When Ba$_2$Be$_2$HfO$_6$ (C222) is calculated with r²SCAN, the ion-clamped dielectric constant (r²SCAN) is 3.64.
We ran r²SCAN on MgSO4·H2O (C2/c) and found that its ion-clamped dielectric constant (r²SCAN) is 2.41.
When TlAlF6 (P4122) is calculated with r²SCAN, the ion-clamped dielectric constant (r²SCAN) is 1.91.
We ran r²SCAN on Ba$_2$PbCl$_6$ (P$\bar{6}$2m) and found that its ion-clamped dielectric constant (r²SCAN) is 3.68.
When NaNO$_3$ (nitrate of soda) (C2/c) is calculated with r²SCAN, the ion-clamped dielectric constant (r²SCAN) is 2.13.
When Th(SO4)2 (I-4m2) is calculated with r²SCAN, the ion-clamped dielectric constant (r²SCAN) is 2.93.
When Ruddlesden–Popper Cs$_2$SnI$_2$Cl$_2$ (I4/mmm) is calculated with r²SCAN, the ion-clamped dielectric constant (r²SCAN) is 4.07.
We ran r²SCAN on ferruccite (NaBF4) (Cmcm) and found that its ion-clamped dielectric constant (r²SCAN) is 1.75.
When Li$_4$(PO$_4$)F (P2$_1$) is calculated with r²SCAN, the ion-clamped dielectric constant (r²SCAN) is 2.31.
When kyawthuite (bismuth antimonate) (C2/c) is calculated with r²SCAN, the ion-clamped dielectric constant (r²SCAN) is 4.89.
When CuAlO2 (R-3m) is measured, the electronic permittivity is 5.1 (single crystal, in the basal plane, fit to refractive-index dispersion from interference fringes). We ran r²SCAN on CuAlO2 (I-4m2) and found that its ion-clamped dielectric constant (r²SCAN) is 4.05.
We ran r²SCAN on SrSO$_4$·H$_2$O (C2/c) and found that its ion-clamped dielectric constant (r²SCAN) is 2.22.
We ran r²SCAN on Ca2CuZn2As3 (P63/mmc) and found that its ion-clamped dielectric constant (r²SCAN) is 11.54.
We ran r²SCAN on RhSbO4 (I41md) and found that its ion-clamped dielectric constant (r²SCAN) is 6.72.
We ran r²SCAN on Mg3TeSeS (Cc, no. 9) and found that its ion-clamped dielectric constant (r²SCAN) is 4.43.
We ran r²SCAN on Cs$_3$RbAl$_4$Cl$_{16}$ (P$\bar{4}$) and found that its ion-clamped dielectric constant (r²SCAN) is 2.32.
When NaScS$_2$ (R$\bar{3}$m) is calculated with r²SCAN, the ion-clamped dielectric constant (r²SCAN) is 5.46.
We ran r²SCAN on monoclinic zinc tungsten oxide and found that its ion-clamped dielectric constant (r²SCAN) is 4.91.
We ran r²SCAN on RaBaSiS$_4$ (Pnma) and found that its ion-clamped dielectric constant (r²SCAN) is 4.66.
When Rb3TaS4 (I-43m) is calculated with r²SCAN, the ion-clamped dielectric constant (r²SCAN) is 3.47.
When V$_2$MoO$_8$ (P1) is calculated with r²SCAN, the ion-clamped dielectric constant (r²SCAN) is 4.15.
In the lab, BaS (Fm-3m) shows an electronic permittivity of 4.5 (rock-salt). We ran r²SCAN on rock-salt barium sulphide and found that its ion-clamped dielectric constant (r²SCAN) is 4.41.
We ran r²SCAN on NaScSe2 (Cmmm) and found that its ion-clamped dielectric constant (r²SCAN) is 6.53.
We ran r²SCAN on HfCsO2F (Pmma, no. 51) and found that its ion-clamped dielectric constant (r²SCAN) is 3.68.